First-principles data

* cubic CuBr (Pa-3), at 4 GPa: DFT (PBE) volume 19.8 Å³/atom [experiment: CuBr (F-43m) at ambient pressure: volume = 23.03 Å³/atom (diffraction)]
* wurtzite AlSb: DFT (PBEsol) electron effective mass 0.15 m_e [experiment: AlSb (F-43m): electron mass = 0.3 m_e (mean value)]
* BaCaTi2O6 (P4/mmm), +5.4% shear strain between [110] and [001]: RPBE calculated band gap 1.79 eV
* MoNiP2 (P-3m1): r2SCAN meta-GGA density of states within about 0.2 eV of the Fermi level 0.247 states/eV per atom
* orthorhombic ordered Hf0.75Ti0.25N (Cmmm): DFT (PBE) volume 11.2 Å³/atom
* trigonal TaNbSSe3 (P3m1), +3% biaxial strain in the (0001) plane: PBE+rVV10L (remark: doubtful) density of states within about 0.4 eV of the Fermi level 0.698 states/eV per atom
* orthorhombic ordered CsCl0.25Br0.75 (Cmmm): HSE06@PBE calculated band gap 5.46 eV
* rhombohedral PdNi3 (R-3m): MACE-MPA-0 (machine-learned potential) lowest optical phonon at the zone centre (negative if imaginary) 86.31 cm⁻¹
* cubic ordered Cd0.75Hg0.25Se (P-43m): PET-MAD-S 1.6 (machine-learned potential) volume 29.1 Å³/atom
* triclinic Ag2Ga2SeS3 (P1), P1 order with 58% unlike pairs: DFT-LDA (remark: doubtful: it includes the strain energy of another functional's geometry) energy relative to the C2 order 72.59 meV/atom
* tetragonal ordered Ga0.5Al0.5P (P-4m2), -0.8% uniaxial strain along [100]: SevenNet-0 (machine-learned potential) energy relative to the unstrained cell 0.336 meV/atom, uniaxial stress, positive in tension -0.648 GPa
* rock-salt LaSb, +2% biaxial strain in the (001) plane: DFT (PBE) energy relative to the unstrained cell 10.98 meV/atom, mean in-plane stress, positive in tension 2.413 GPa
* InAlN2 (Pmn21): DFT (PBEsol) lattice constant a 3.296 Å, lattice constant b 5.844 Å, lattice constant c 5.289 Å, density 5.536 g/cm³, mean distance to the nearest neighbour 1.948 Å, shortest distance from In to another atom 2.117 Å
* VW3 (Cmmm), +0.5% biaxial strain in the (001) plane: WC density of states within about 0.2 eV of the Fermi level 0.478 states/eV per atom
* hexagonal Ti (P6/mmm), +0.8% biaxial strain in the (11-20) plane: MACE-MPA-0 (machine-learned potential) (remark: without LO-TO splitting) highest zone-center phonon 175 cm-1
* rhombohedral TiGaO3 (R3c): DFT (PBEsol) volume 10.2 Å³/atom
* orthorhombic FeBiBr (Pmn21), on the lattice of FeBiI: r2SCAN meta-GGA density of states within about 0.2 eV of the Fermi level 0.633 states/eV per atom, spin polarisation near the Fermi level -30.85 %, largest spin moment on one atom 2.683 μB
* galena (PbS) (Fm-3m), started as R3m: DFT (PBE) Poisson's ratio (Hill average) 0.260, longitudinal speed of sound in a polycrystal 3.535 km/s, transverse speed of sound in a polycrystal 2.012 km/s, elastic Debye temperature 220.5 K [experiment: Poisson's ratio = 0.267 (isotropic-solid value), longitudinal speed of sound = 3460 m/s (NaCl type), transverse speed of sound = 1900 m/s, or 1.9 km/s (300 K, ultrasonic pulse-echo), Debye temperature = 227 K (200 K, calorimetric)]
* ZrSnS4, nanosheet, +2.4% uniaxial strain in its plane, at right angles to a shortest lattice vector, other dimensions held: rev-vdW-DF2 ionization potential 6.71 eV
* monoclinic ordered Hf0.5Ti0.5O2 (C2/m), +4.5% biaxial strain in the (001) plane: SevenNet-l3i5 (machine-learned potential) energy relative to the unstrained cell 50.29 meV/atom, mean in-plane stress, positive in tension 12.15 GPa
* rhombohedral Sb, +1.5% uniaxial strain along [0001]: PET-OMat-S (machine-learned potential) volume 32.2 Å³/atom [experiment: unstrained Sb (R-3m): volume = 30.21 Å³/atom (299 K, diffraction)]
* trigonal SrZn2N2 (P-3m1): DFT (PBEsol) formation energy -0.39 eV/atom
* tetragonal RhCo3Ni4Al8 (P4/mmm), +2.4% uniaxial strain along [001]: DFT-LDA lattice constant a 2.803 Å, lattice constant c 23.32 Å, density 6.621 g/cm³, mean distance to the nearest neighbour 2.450 Å, shortest distance from Ni to its first shell of neighbours 2.457 Å, longest distance from Ni to its first shell of neighbours 2.865 Å
* monoclinic HfZrBr4Cl4 (P2), +1.5% uniaxial strain along [100]: PBE+D3(BJ) longest distance from Cl to its first shell of neighbours 2.640 Å, mean transverse strain -0.360 %